Simulation summary

YGaO3 [C2/m]
functional: DFT-PBEsol
electron effective mass: 0.39 mₑ

AlGaB2N4 [Amm2], -2% uniaxial strain along [001]
functional: DFT-r2SCAN
computed direct band gap: 3.607 eV

LaCr2B6 [Immm]
functional: DFT (LDA)
remark: doubtful: it includes the strain energy of another functional's geometry
ΔEf: -0.6 eV per atom

Ni5Co4Pd [P4/m]
functional: MACE-MPA-0 (machine-learned potential)
ΔEf: 0.1 eV per atom

gallium telluride (GaTe), freestanding sheet
functional: DFT-HSE06
VBM depth below vacuum: 5.7 eV

CuTaS3 [Pnma], -0.75% uniaxial strain along [001]
functional: DFT-PBEsol
electron effective mass: 0.79 mₑ

YSc2InN4 [R3m]
functional: PET-OMAD-S (machine-learned potential)
incompressibility: 184 GPa

ThFe2 [Fd-3m], on the lattice of ThOs2
functional: PET-OMat-S (machine-learned potential)
G_Hill: 22.50 GPa
Young's modulus (Voigt–Reuss–Hill average): 64.30 GPa
elastic stiffness coefficient c11: 174.8 GPa
elastic stiffness coefficient c12: 139.6 GPa
elastic stiffness coefficient c44: 26.49 GPa
Poisson's ratio (Hill): 0.429

Na3RbF4 [Cmmm]
functional: DFT (LDA)
remark: doubtful
directionally averaged hole effective mass (harmonic mean): 2.987 mₑ

ZnCdW2O8 [P2], -0.8% uniaxial strain along [100]
functional: DFT-PBE
atomic volume: 12 Å³ per atom

RbAgS [P4/nmm], on the lattice of RbNaS
functional: DFT-PBEsol
remark: doubtful
directionally averaged hole effective mass (harmonic mean): 0.523 mₑ

copper gallium oxide (CuGaO2) [P3m1]
functional: DFT (LDA)
atomic volume: 11 Å³ per atom
measured: CuGaO2 (R-3m): volume = 11.32 Å³/atom (diffraction)

MgZn3O4 [Cc], -1% biaxial strain in the (001) plane
functional: rigid-ion Morse (force field)
ΔE vs. the undeformed cell: 1.033 meV/atom
mean biaxial stress (tension positive): -1.397 GPa

BiSb3S6, sheet
functional: DFT-PBE
remark: doubtful
VBM depth below vacuum: 6.0 eV

cobalt blue (CoAl2O4)
functional: DFT (LDA)
largest local spin magnetic moment μ_spin: 2.411 μ_B
measured: ordered moment = 1.9 μB (spinel, for Co, collinear, along [001])

Ge2TiSbTe5 [P3m1]
functional: rev-vdW-DF2
atomic volume: 28 Å³ per atom

CrNiTe2 [P-3m1]
functional: DFT-PBE
electronic density of states near the Fermi level (within about 0.2 eV): 0.629 states/eV per atom
⟨vF⟩: 3.930 10⁵ m/s
spin polarization P close to the Fermi level: 36.32 %
largest local spin magnetic moment μ_spin: 2.784 μ_B

SnSi5C6 [P3m1]
functional: RPBE
electron effective mass: 0.42 mₑ

CuGaOSe [R3m], at 1.5 GPa
functional: MACE-MPA-0 (machine-learned potential)
atomic volume: 17 Å³ per atom

GeGa2Te4 [R3m], -0.8% biaxial strain in the (0001) plane
functional: rev-vdW-DF2
remark: doubtful
electronic density of states near the Fermi level (within about 0.2 eV): 0.252 states/eV per atom

divanadium hydride (V2H) [C222]
functional: DFT-PBE
electronic density of states near the Fermi level (within about 0.2 eV): 0.685 states/eV per atom
⟨vF⟩: 3.330 10⁵ m/s

europium telluride (EuTe) [Fm-3m]
functional: DFT-r2SCAN
remark: doubtful
electronic density of states near the Fermi level (within about 0.2 eV): 0.516 states/eV per atom
spin polarization P close to the Fermi level: 85.96 %

Sn4GeSi7 [Pm]
functional: DFT-HSE06
computed direct band gap: 0.808 eV

Zn2SnGeO6 [R3], +1.5% biaxial strain in the (0001) plane
functional: MACE-MPA-0 (machine-learned potential)
ΔE vs. the undeformed cell: 5.500 meV/atom
mean biaxial stress (tension positive): 5.191 GPa

zinc blende cadmium sulfide, -0.5% biaxial strain in the (110) plane
functional: Stillinger-Weber (force field)
atomic volume: 25 Å³ per atom
measured: unstrained CdS (F-43m): volume = 24.81 Å³/atom (diffraction)

Li2MgZrO4 [I-4m2], +1.6% uniaxial strain along [001]
functional: DFT-PBEsol
remark: without LO-TO splitting
highest Γ-point phonon frequency: 537 1/cm

Ga6PAs5 [Cm], -1.5% biaxial strain in the (001) plane
functional: MACE-MPA-0+D3(BJ) (machine-learned potential)
atomic volume: 22 Å³ per atom

InAl5Sb6 [P3m1]
functional: HSE06@PBE
computed VBM–CBM gap: 1.2 eV

In2GaAlS6 [P-6m2]
functional: DFT-PBE
remark: doubtful: the gap is so narrow that the bands may be crossed or inverted
computed VBM–CBM gap: 0.1 eV

InGaAlN3 [Cm]
functional: WC
remark: doubtful
directionally averaged hole effective mass (harmonic mean): 0.499 mₑ

YScB2O6 [R-3], +3% biaxial strain in the (0001) plane
functional: DFT (LDA)
atomic volume: 11 Å³ per atom

TiTaCo6 [P4/mmm], +1.5% biaxial strain in the (100) plane
functional: DFT-PBEsol
electronic density of states near the Fermi level (within about 0.2 eV): 1.120 states/eV per atom
spin polarization P close to the Fermi level: -66.16 %
largest local spin magnetic moment μ_spin: 0.999 μ_B